Simulation summary

At the r²SCAN level, hexagonal ordered NaBeSb0.5As0.5 [P-6m2, #187] (m/n superlattice, m = 1, n = 1) shows a hole eff. mass (directional harmonic avg.) of 0.305 mₑ and a highest Γ-point phonon frequency of the simulation cell of 617.7 1/cm.
At the r2SCAN+D3(BJ) level, Bi3AsS3Te3 [Pm] (on the lattice of Bi3SbS3Te3) (remark: without LO-TO splitting) shows a highest-frequency Γ mode without LO–TO splitting of 230 1/cm.
At the PBEsol level, monoclinic ordered In0.75Ga0.25P0.75Sb0.25 [Pm, #6] shows a computed energy band gap of 0.0 eV.
According to r²SCAN, rhombohedral Ag1 Au2 In1 Sn2 [R3m, #160] has a volume per atom of 23 Å³/atom.
According to HSE06, triclinic Al1 P1 S2 Se2 [P1, #1] has a volume per atom of 25 Å³/atom.
At the PBEsol level, rhombohedral Be1 Cd2 Se4 Zn1 [R3m, #160] shows an elastic Debye temperature θ_D of 228.0 K.
At the HSE06 level, CaZr2SeO8 [Cmmm] shows a mass density of 4.957 g cm⁻³, an average nearest-neighbor distance ⟨d_NN⟩ of 1.902 Å, a unit-cell edge length a of 6.549 Å, a unit cell dimension b of 6.764 Å, a unit cell dimension c of 6.497 Å and an average of the 6 shortest interatomic distances from the Se site of 1.798 Å.
At the PBEsol level, MgCdZnSe3 [P1] shows a formation energy from the elements of -0.8 eV/atom.
At the r²SCAN level, CsRbH2Te2 [Pm] (remark: without LO-TO splitting) shows a highest-frequency Γ mode without LO–TO splitting of 2072 1/cm.
At the WC level, HgPb3S3Se [R3m] (remark: doubtful) shows an electron band mass of 0.22 mₑ.
At the PET-MAD-S 1.6 (machine-learned potential) level, CsScTe2 [R-3m] shows a B_0 of 32 GPa.
According to LDA, orthorhombic ordered CdS0.5Te0.5 [Pmn2_1, #31] has a volume per atom of 28 Å³/atom.
At the r²SCAN level, tetragonal Ba3 In2 O6 [I4/mmm, #139] shows a unit-cell edge length a of 4.203 Å, a unit cell dimension c of 21.65 Å, a mass density of 6.406 g cm⁻³, an average nearest-neighbor distance ⟨d_NN⟩ of 2.253 Å, a shortest In nearest-neighbour distance of 2.080 Å and a longest center-to-vertex distance in the In coordination polyhedron of 2.138 Å. In experiments on Ba3 In2 O6 (I4/mmm), a = 4.187, c = 21.704 Å (diffraction).
According to PET-OMAD-S (machine-learned potential), Hf2PdAu3 [P4mm] has a formation energy from the elements of -0.7 eV/atom.
According to PBEsol, tetragonal Fr1 In1 O2 [I-42d, #122] (under uniaxial strain of -1% in the [100] direction) has a volume per atom of 21 Å³/atom.
At the PBEsol+DMFT level, ScMnAsO [P4/nmm] (+1% biaxial strain in the (001) plane, other dimensions held) shows a computed energy band gap of 0.0 eV.